Computed values

We ran r2SCAN on N3Nb2Ta4 [Cm] and found that its mean atomic volume is 13.4 A^3/atom. Measurements on Nb3Si (Pm-3m) at ambient pressure find a volume of 18.79 Å³/atom (diffraction). We ran r2SCAN on A15 Nb3Si (at a pressure of 4 GPa) and found that its mean atomic volume is 16.2 A^3/atom.